HgGa4As4S (R3m)
functional: PBEsol
computed VBM–CBM gap: 0.22 eV

(100)-oriented Ca3Hf2TaN6 surface (C2/m, no. 12), t_film = 20.8 Å
functional: r2SCAN
density of electronic states g(E) within roughly 0.2 eV on either side of the Fermi level: 0.153 states/eV per atom

AgP2VS6, 2D sheet
functional: LDA
remark: not the ground state; doubtful
work function Φ: 5.59 eV

Pb2Bi2S5 (P-3m1, no. 164)
functional: r2SCAN+rVV10
directional harmonic mean hole mass ⟨1/m_h*⟩⁻¹: 0.845 m0

AmO2 (Fm-3m, no. 225), neutral americium vacancy, 24-site supercell
functional: PBEsol
remark: doubtful
density of electronic states g(E) within roughly 0.4 eV on either side of the Fermi level: 0.743 states/eV per atom
spin polarisation near the Fermi level: 100 %

(111)-oriented Fr2TaCl6 surface (Fm-3m, no. 225), t_film = 6.0 Å
functional: r2SCAN
work function Φ: 3.09 eV

ordered Mg0.5Cd0.5S (Pmmn, no. 59)
functional: PBEsol
volume: 18.6 Å3/atom

In4Se3S2 (C2/m)
functional: PBEsol
K_0: 47 GPa

(0001)-oriented Co2Sn3 surface (P6_3/mmc, no. 194), t_film = 18.9 Å
functional: HISS
work function Φ: 4.38 eV

Ba3ScTi2O9 (P-3m1, no. 164), zirconium on the titanium site, 1-in-4 replacement
functional: r2SCAN
density of electronic states g(E) within roughly 0.4 eV on either side of the Fermi level: 0.480 states/eV per atom
spin polarisation near the Fermi level: -40.80 %
total magnetization of the cell: 1.957 Bohr magnetons
maximum atom-resolved spin moment: 0.236 Bohr magnetons

CaSc2O4 (Cmcm, no. 63), cadmium on the calcium site, 1-in-6 replacement
functional: LDA
computed largest energy gap near the Fermi level: 2.732 eV
computed energy gap between occupied and unoccupied states: 2.732 eV

LaZnAsN (P63mc), (11-20) surface, 4.0 Å film
functional: GAM
density of electronic states g(E) within roughly 0.2 eV on either side of the Fermi level: 1.025 states/eV per atom

(100)-oriented Ti2PtNi2 surface (P4/mbm, no. 127), t_film = 6.7 Å
functional: r2SCAN
work function Φ: 3.85 eV

FePd4Ni7 (P2/m)
functional: PET-OMat-S (machine-learned potential)
enthalpy of formation: 0.00 eV per atom

Pd2B (Pnnm, no. 58), nickel on the palladium site, 6.25% Ni-doped
functional: PBEsol
density of electronic states g(E) within roughly 0.4 eV on either side of the Fermi level: 0.271 states/eV per atom

HfZr6In (P-6m2, no. 187), neutral zirconium vacancy (site 2 of 2), 24-site supercell
functional: HSE06
density of electronic states g(E) within roughly 0.4 eV on either side of the Fermi level: 0.708 states/eV per atom

(010)-oriented VNiSi surface (Pnma, no. 62), t_film = 5.3 Å
functional: PBEsol
remark: doubtful
magnetic moment: 0.24 Bohr magnetons per atom

(001)-oriented CeTiGe surface (I4/mmm, no. 139), t_film = 7.9 Å
functional: GAM
magnetic moment: 0.69 Bohr magnetons per atom

Zn2GaNO2 (Cmc2_1, no. 36), germanium on the gallium site, 1-in-6 replacement
functional: LDA
remark: doubtful: it includes the strain energy of another functional's geometry
ΔE_sub: 1.24 eV

(001)-oriented V11Ir surface (Immm, no. 71), t_film = 18.7 Å
functional: vdW-DF-C09
work function Φ: 4.45 eV

(100)-oriented Nb8Co surface (I4/mmm, no. 139), t_film = 4.8 Å
functional: HSE06
computed VBM–CBM gap: 0.00 eV

(10-10)-oriented Fe5Sn surface (P-3m1, no. 164), t_film = 7.1 Å
functional: HSE06
computed VBM–CBM gap: 0.00 eV

Ti2Rh5Si (Pbam), neutral Ti vacancy, 32-atom cell, from the pure elements
functional: r2SCAN
formation enthalpy: 3.90 eV

Zn4STe3 (Amm2), neutral Te interstitial, 32-atom cell, from the pure elements
functional: PBEsol+D3
remark: doubtful: it includes the strain energy of another functional's geometry
formation enthalpy: 1.47 eV

BiGaO3 (P2_1/c, no. 14)
functional: HSE06
computed largest energy gap near the Fermi level: 4.176 eV
computed energy gap between occupied and unoccupied states: 4.176 eV

Fe2Al3 (I4/mmm, no. 139), neutral aluminum on the iron site, 25-site supercell
functional: PBEsol+SOC
density of electronic states g(E) within roughly 0.4 eV on either side of the Fermi level: 0.605 states/eV per atom
total magnetization of the cell: 0.002 Bohr magnetons
maximum atom-resolved spin moment: 0.002 Bohr magnetons

(001)-oriented ordered CoSn0.5Ge0.5 surface (P2_1/c, no. 14), t_film = 13.4 Å
functional: PET-OMat-S (machine-learned potential)
surface formation energy: 1.74 J/m2

ScZr3Pd12 (P4/mmm)
functional: optPBE-vdW
density of electronic states g(E) within roughly 0.4 eV on either side of the Fermi level: 0.108 states/eV per atom

ScMn6Ge6 (P6/mmm, no. 191)
functional: r2SCAN
length of lattice vector a: 5.105 Å
lattice parameter c: 8.121 Å
lab value: a = 5.161, c = 8.076 Å (diffraction)

(10-11)-oriented HfV6Sn6 surface (P6/mmm, no. 191), t_film = 12.4 Å
functional: optB88-vdW
density of electronic states g(E) within roughly 0.2 eV on either side of the Fermi level: 0.710 states/eV per atom

(100)-oriented TbAgTe2 surface (P-42_1m, no. 113), t_film = 6.9 Å
functional: PBEsol
remark: not the ground state
maximum atom-resolved spin moment: 5.832 Bohr magnetons

(100)-oriented Zr5Cu2Al surface (I4/mmm, no. 139), t_film = 10.7 Å
functional: r2SCAN
surface formation energy: 1.70 J/m2